First-principles data

compound	space group	theory	result	experiment
CaO	-	HISS	calculated band gap by HISS 6.19 eV; calculated excess of the least direct gap over the band gap by HISS 0.44 eV	band gap 6.9 eV (rocksalt)
NaCdSbS3	C2/c	HISS	calculated band gap by HISS 2.74 eV; calculated excess of the least direct gap over the band gap by HISS 0.18 eV	-
CdSc2S4 thiospinel	-	HISS	calculated band gap by HISS 2.50 eV; calculated excess of the least direct gap over the band gap by HISS 0.00 eV	optical gap 2.3 eV (spinel, optical absorption)
SrGaAsO	P63mc	HISS	calculated band gap by HISS 2.54 eV; calculated excess of the least direct gap over the band gap by HISS 0.00 eV	-
Ag2ZnSiSe4	I-4	HISS	calculated band gap by HISS 2.43 eV; calculated excess of the least direct gap over the band gap by HISS 0.00 eV	-
CdSiN2	Pna21	HISS	calculated band gap by HISS 3.54 eV; calculated excess of the least direct gap over the band gap by HISS 0.55 eV	-
MgCdSi2As4	I-4	HISS	calculated band gap by HISS 2.14 eV; calculated excess of the least direct gap over the band gap by HISS 0.00 eV	-
Ca3CdO4	Cmmm	HISS	calculated band gap by HISS 5.10 eV; calculated excess of the least direct gap over the band gap by HISS 0.36 eV	-
stannite-type Cu2ZnSiS4	-	HISS	calculated band gap by HISS 3.18 eV; calculated excess of the least direct gap over the band gap by HISS 0.00 eV	Cu2ZnSiS4 (orthorhombic, wurtzite-derived, Pmn21): band gap 2.94 eV
Ga7AlAs8	F-43m	HISS	calculated band gap by HISS 1.84 eV	-
Ca2Sn3O8	C2/m	HISS	calculated band gap by HISS 5.29 eV; calculated excess of the least direct gap over the band gap by HISS 0.28 eV	-
TlScS2	R-3m	HISS	calculated band gap by HISS 1.45 eV; calculated excess of the least direct gap over the band gap by HISS 1.62 eV	TlScS2 (P63/mmc): band gap 1.51 eV (optical)
ilmenite-type MgGeO3	R-3	HISS	calculated band gap by HISS 7.10 eV; calculated excess of the least direct gap over the band gap by HISS 0.15 eV	MgGeO3 (Pbca): optical gap 5.68 eV (polycrystal, 295 K, diffuse reflectance)